r²SCAN+SOC predicts that Ru2AgCu5 (space group P4/mmm) has a density of states within about 0.2 eV of the Fermi level of 0.494 states/eV per atom.

DFT-HSE06 gives rhombohedral zirconium palladium silicide (Zr2Pd3Si) (space group R-3m, rhombohedral) a density of states within about 0.2 eV of the Fermi level of 1.089 states/eV per atom.

optB86b-vdW gives Ag (space group Fm-3m) (-1.5% biaxial strain in the (111) plane) a density of states within about 0.2 eV of the Fermi level of 0.262 states/eV per atom, a mean Fermi velocity of 14.25 10⁵ m/s, a Drude plasma energy (mean over directions) of 9.202 eV, a Drude plasma energy (in the basal plane) of 9.232 eV, a Drude plasma energy (along c) of 9.142 eV and a resistivity times mean free path, ρλ (mean over directions) of 8.405 10⁻¹⁶ Ω m². As measured, unstrained Ag (Fm-3m) has a plasma energy of 9.1 eV (300 K, infrared Drude fit), a plasma energy of 9.01 eV and a plasma energy of 9.01 eV (from infrared optical properties).

r²SCAN+SOC gives MgPt4AgSb (space group P4/mmm) a density of states within about 0.2 eV of the Fermi level of 0.264 states/eV per atom.

WC gives hexagonal V4GaC2P (space group P-6m2, hexagonal) a density of states within about 0.2 eV of the Fermi level of 0.532 states/eV per atom.

r²SCAN+rVV10 gives tetragonal intermetallic ScTiAu4Al2 (space group P4/mmm, tetragonal) a density of states within about 0.2 eV of the Fermi level of 0.313 states/eV per atom.

rev-vdW-DF2 predicts that HfGe3Zr4N2 (space group Fmmm) has a density of states within about 0.2 eV of the Fermi level of 0.686 states/eV per atom.

DFT (LDA) predicts that beta-MoB (space group Cmcm) has a density of states within about 0.2 eV of the Fermi level of 0.440 states/eV per atom and a mean Fermi velocity of 6.003 10⁵ m/s.

DFT (LDA) gives cubic niobium telluride (Nb3Te) (space group Pm-3n, cubic) a density of states within about 0.2 eV of the Fermi level of 0.548 states/eV per atom.

DFT (LDA) predicts that Ti2VGeSi5 (space group C2) has a density of states within about 0.2 eV of the Fermi level of 0.345 states/eV per atom.

GW (G0W0@PBEsol) predicts that hexagonal WC (space group P-6m2, hexagonal) (sheared by +6.75% between the [0001] and [11-20] axes) has a density of states within about 0.2 eV of the Fermi level of 0.130 states/eV per atom.

DFT (LDA) gives Ti6PdIn (space group Pm-3) a density of states within about 0.2 eV of the Fermi level of 1.319 states/eV per atom.

WC predicts that tetragonal intermetallic MgZr2Sn (space group P4/mmm, tetragonal) has a density of states within about 0.2 eV of the Fermi level of 0.800 states/eV per atom and a mean Fermi velocity of 4.178 10⁵ m/s.

DFT-PBEsol predicts that D03 Mg3Y (space group Fm-3m, cubic) has a density of states within about 0.2 eV of the Fermi level of 0.469 states/eV per atom, a mean Fermi velocity of 6.215 10⁵ m/s, a Drude plasma energy (mean over directions) of 4.586 eV and a resistivity times mean free path, ρλ (mean over directions) of 14.79 10⁻¹⁶ Ω m².

r²SCAN+D4+SOC gives trigonal Sb3GaP4 (space group P3m1, trigonal) (at the lattice parameters of In3GaP4) a density of states within about 0.2 eV of the Fermi level of 0.377 states/eV per atom.

BEEF-vdW predicts that tetragonal cobalt platinum silicide (CoPtSi4) (space group P4/mmm, tetragonal) has a density of states within about 0.2 eV of the Fermi level of 0.222 states/eV per atom, a shear modulus (Hill average) of 46.92 GPa, a Young's modulus (Hill average) of 128.0 GPa, an elastic constant C11 of 233.4 GPa, an elastic constant C12 of 88.38 GPa and an elastic constant C13 of 139.3 GPa.

DFT-HSE06 predicts that LiIr2 (space group Fd-3m) has a density of states within about 0.2 eV of the Fermi level of 0.620 states/eV per atom, a shear modulus (Hill average) of 54.84 GPa, a Young's modulus (Hill average) of 149.9 GPa, an elastic constant C11 of 228.0 GPa, an elastic constant C12 of 167.5 GPa and an elastic constant C44 of 81.56 GPa.

mBEEF gives tetragonal intermetallic TaZnAl2 (space group I-4m2, tetragonal) (at the lattice parameters of WZnAl2) a density of states within about 0.2 eV of the Fermi level of 0.338 states/eV per atom and a mean Fermi velocity of 5.482 10⁵ m/s.

HISS predicts that tetragonal intermetallic Zr2AuGa (space group P4/mmm, tetragonal) has a density of states within about 0.2 eV of the Fermi level of 0.638 states/eV per atom and a mean Fermi velocity of 4.591 10⁵ m/s.

DFT-r2SCAN predicts that orthorhombic tantalum titanium molybdenum phosphide (Ta2TiMoP4) (space group Pmm2, orthorhombic) has a density of states within about 0.2 eV of the Fermi level of 0.216 states/eV per atom.

rev-vdW-DF2 gives Ca2RhPt3 (space group R-3m) (+4.5% shear strain between [1-100] and [0001]) a density of states within about 0.2 eV of the Fermi level of 0.428 states/eV per atom, an energy relative to the unstrained cell of 7.483 meV/atom and a shear stress of 2.916 GPa.

DFT-r2SCAN gives rhombohedral intermetallic Nb2GaAl3 (space group R-3m, rhombohedral) (pressure: 9 GPa) a density of states within about 0.2 eV of the Fermi level of 0.511 states/eV per atom.

DFT (LDA) predicts that cubic intermetallic AuAgZn2 (space group Fm-3m, cubic) has a density of states within about 0.2 eV of the Fermi level of 0.230 states/eV per atom and a mean Fermi velocity of 14.42 10⁵ m/s.

PBEsol+SOC predicts that V6PdSb (space group Pm-3) has a density of states within about 0.2 eV of the Fermi level of 1.652 states/eV per atom, a largest spin moment on one atom of 0.196 μB and a largest orbital moment on one atom, in size of 0.007 μB.